DFT results

Formula  Symmetry  System  Theory  Remark  Result  experiment
MgCrO3 (magnesium chromium oxide)  R-3, No. 148  Bi(Cr), 1 in 8  SOGGA11  -  DOS within ~0.4 eV of E_F 0.433 states/eV per atom; spin polarisation in the vicinity of the Fermi level 99.86 %; net spin magnetisation per cell 15 Bohr magnetons; largest atomic spin magnetic moment 2.343 Bohr magnetons  -
intermetallic Pd3ZnIn2  P4/mmm, No. 123  Cu(Pd) (next to 4 In, 6 Pd and 4 Zn), 1 in 12  DFT (PBEsol)  -  DOS within ~0.4 eV of E_F 0.355 states/eV per atom  -
Ti2Si2MoC5  R3m, No. 160  -  r²SCAN+D3(BJ)-ATM  -  DOS within ~0.4 eV of E_F 0.320 states/eV per atom  -
A15 Mo3Pt  Pm-3n  Fe substituting for Mo, 1 in 24  HSE06 hybrid DFT  -  DOS within ~0.4 eV of E_F 0.742 states/eV per atom; spin polarisation in the vicinity of the Fermi level -2.27 %; net spin magnetisation per cell 1.818 Bohr magnetons; largest atomic spin magnetic moment 3.382 Bohr magnetons  -
ScPd4As2  P42/mnm  -  r²SCAN-L  -  DOS within ~0.4 eV of E_F 0.590 states/eV per atom  -
Ba2Pt6GeAs  R-3m, No. 166  P(As), 1 in 4  rev-vdW-DF2  -  DOS within ~0.4 eV of E_F 0.402 states/eV per atom  -
Hf2Zr5C7  R-3m  neutral C vacancy (site 2 of 4), 42-atom cell  r²SCAN+SOC  -  DOS within ~0.4 eV of E_F 0.146 states/eV per atom  -
Ca2Zn6Si3 (calcium zinc silicide)  P31m, No. 157  -  MS-PBEl  -  DOS within ~0.4 eV of E_F 0.219 states/eV per atom  -
La6YSe8  I4/mmm  -  vdW-DF  -  DOS within ~0.4 eV of E_F 0.543 states/eV per atom  -
intermetallic WIrRh2  Amm2, No. 38  -  HSE06 hybrid DFT  -  DOS within ~0.4 eV of E_F 0.501 states/eV per atom  -
V2Nb3Ta2C7 (vanadium niobium tantalum carbide)  R3m, No. 160  -  HSE06 hybrid DFT  -  DOS within ~0.4 eV of E_F 0.325 states/eV per atom  -
LiBa5Nb4O15  R-3m  -  DFT-LDA  -  DOS within ~0.4 eV of E_F 0.147 states/eV per atom  -
Sr2Ag5Zn5  Pmmm  Ca substituting for Sr (next to 10 Ag and 8 Zn), 1 in 4  r2SCAN meta-GGA  -  DOS within ~0.4 eV of E_F 0.417 states/eV per atom  -
L12 trinickel aluminide  -  -  DFT (PBEsol)  -  DOS within ~0.4 eV of E_F 0.955 states/eV per atom; spin polarisation in the vicinity of the Fermi level -24.41 %; largest atomic spin magnetic moment 0.252 Bohr magnetons  ordered moment 0.075 μB (cubic Cu3Au type (L1_2), for Ni, magnetisation)
BaLaO (barium lanthanum oxide)  P4/nmm, No. 129  Se(O), 1 in 8  r²SCAN+rVV10  doubtful: a reported test of magnetic order or of stability may not show what is said of it  DOS within ~0.4 eV of E_F 0.998 states/eV per atom  -
NpSbSe  P4/nmm, No. 129  v(Sb)^0, 24-atom cell  HSE06 hybrid DFT  -  DOS within ~0.4 eV of E_F 0.168 states/eV per atom; spin polarisation in the vicinity of the Fermi level 31.18 %; net spin magnetisation per cell 31.05 Bohr magnetons; largest atomic spin magnetic moment 3.674 Bohr magnetons  -
Zr4MoGa3  I4/mcm  -  r²SCAN+SOC  -  DOS within ~0.4 eV of E_F 0.866 states/eV per atom  -
Cu5In  P-62m  Pb substituting for In, 1 in 6  HISS  -  DOS within ~0.4 eV of E_F 0.233 states/eV per atom  -
Ba6PdN (barium palladium nitride)  R-3, No. 148  C(N), 1 in 4  HSE06 hybrid DFT  -  DOS within ~0.4 eV of E_F 0.806 states/eV per atom  -
Ti2W2N3  I4/mmm  neutral W vacancy, 35-atom cell  DFT (PBEsol)  -  DOS within ~0.4 eV of E_F 0.398 states/eV per atom  -
Sc5Ge2Te2  Cmce  -  DFT (PBEsol)  -  DOS within ~0.4 eV of E_F 0.805 states/eV per atom  -
D03 trimanganese silicide  -  -  r2SCAN meta-GGA  doubtful: the run may have ended in a false, metastable or unconverged electronic or spin state  DOS within ~0.4 eV of E_F 0.603 states/eV per atom; spin polarisation in the vicinity of the Fermi level -42.71 %; largest atomic spin magnetic moment 1.652 Bohr magnetons  ordered moment 1.72 μB (D0_3, for Mn, 4.2 K, C site)
intermetallic Ti3Cu4In  P4/mmm, No. 123  Sn(In), 1 in 4  r2SCAN meta-GGA  -  DOS within ~0.4 eV of E_F 0.626 states/eV per atom; spin polarisation in the vicinity of the Fermi level 10.37 %; net spin magnetisation per cell 9.319 Bohr magnetons; largest atomic spin magnetic moment 0.965 Bohr magnetons  -
intermetallic VFePtPd  I-4m2, No. 119  -  DFT (PBEsol)  doubtful  DOS within ~0.4 eV of E_F 0.932 states/eV per atom; spin polarisation in the vicinity of the Fermi level -56.40 %; largest atomic spin magnetic moment 2.493 Bohr magnetons  -
intermetallic Cr3W3Pt2  R32, No. 155  -  optB86b-vdW  -  DOS within ~0.4 eV of E_F 1.052 states/eV per atom; spin polarisation in the vicinity of the Fermi level -10.21 %; largest atomic spin magnetic moment 0.821 Bohr magnetons  -
intermetallic YAu4Sn  P4/mmm, No. 123  v(Sn)^0, 24-atom cell  DFT (PBEsol)  -  DOS within ~0.4 eV of E_F 0.385 states/eV per atom  -
Fe3SnC (iron tin carbide)  Pm-3m, No. 221  -  DFT-LDA  -  DOS within ~0.4 eV of E_F 1.173 states/eV per atom  -
intermetallic TaNbMo2  P4/mmm, No. 123  Hf(Ta), 1 in 8  r2SCAN meta-GGA  -  DOS within ~0.4 eV of E_F 0.738 states/eV per atom  -
intermetallic Au3In  Pm-3m, No. 221  N(i)^0, 32-atom cell  DFT (PBEsol)  -  DOS within ~0.4 eV of E_F 0.340 states/eV per atom  -
intermetallic Ca3ZnAl3Sn2  P31m, No. 157  -  HSE06 hybrid DFT  -  DOS within ~0.4 eV of E_F 0.273 states/eV per atom  -
Ta3NbV  C2/m  -  SCAN  -  DOS within ~0.4 eV of E_F 1.378 states/eV per atom  -
intermetallic Rh3Al  I4/mmm, No. 139  -  optPBE-vdW  -  DOS within ~0.4 eV of E_F 0.882 states/eV per atom  -